First-principles data

| Compound | Symmetry | System | Method | Remark | Result | observed |
|---|---|---|---|---|---|---|
| α-MgH2 | P42/mnm | at 5 GPa | HSE06@PBE | - | computed smallest direct gap 6.052 eV | - |
| Mg4TeSe3 | Cm | - | PBEsol | doubtful | harmonic mean of the directional hole effective masses 0.559 m0 | - |
| B2 ruthenium monoaluminide | Pm3̄m | - | PW91 | - | density of states N(E) averaged over approximately EF ± 0.2 eV 0.816 states/eV per atom; average band velocity magnitude at EF 5.427 10⁵ m/s | - |
| iridium | - | - | r2SCAN | - | density of states N(E) averaged over approximately EF ± 0.4 eV 0.914 states/eV per atom | - |
| hexagonal BaAu₂ | P6/mmm | - | PBE+D3 | - | atomic volume 28.3 Å^3/atom | volume 27.44 Å³/atom (diffraction) |
| tetragonal diplatinum silicide | I4/mmm | (001)-plane biaxial strain: -1.5% | PET-MAD-S 1.6 (machine-learned potential) | - | atomic volume 15.5 Å^3/atom | unstrained Pt2Si (I4/mmm): volume 15.49 Å³/atom (diffraction) |
| CrB-type calcium monosilicide | - | - | PBE+D3 | - | atomic volume 23.1 Å^3/atom | volume 24.22 Å³/atom (diffraction) |
| zincblende boron monophosphide | F4̄3m | (001) plane strained biaxially by +2.4%, remaining dimensions unchanged | LDA | - | harmonic mean of the directional hole effective masses 0.270 m0 | - |
| BeTe | F-43m | - | PBE+SOC | - | harmonic mean of the directional hole effective masses 0.256 m0 | - |
| HfTaCN | P4/mmm | - | PBEsol | - | in-plane ρλ product 7.539 10⁻¹⁶ Ω m²; ρλ product along [001] 6.993 10⁻¹⁶ Ω m² | - |
| hexagonal diamond Si | P63/mmc | - | PET-OMAD-S (machine-learned potential) | - | shear modulus (VRH average) 49.81 GPa; E_VRH 125.1 GPa; energy relative to the diamond cubic phase 2.07 meV atom⁻¹; VRH Poisson's ratio 0.256; empirically estimated Vickers hardness 7.521 GPa; longitudinal wave velocity of the polycrystalline aggregate 8.076 km/s | Si (Fd-3m): shear modulus 66.2 GPa, Young's modulus 163 GPa (single crystal, listed for {111} crack plane), Poisson's ratio 0.223 (isotropic average of measured elastic constants), Vickers hardness 12 GPa; Si (diamond structure, Fd-3m): longitudinal speed of sound 8433 m/s |
| trigonal GaAlAs₂ | P3m1 | under uniaxial strain of +3.6% in the [0001] direction | revTPSS | - | ΔE vs. the undeformed cell 12.00 meV atom⁻¹; uniaxial tensile stress (negative in compression) 4.559 GPa | - |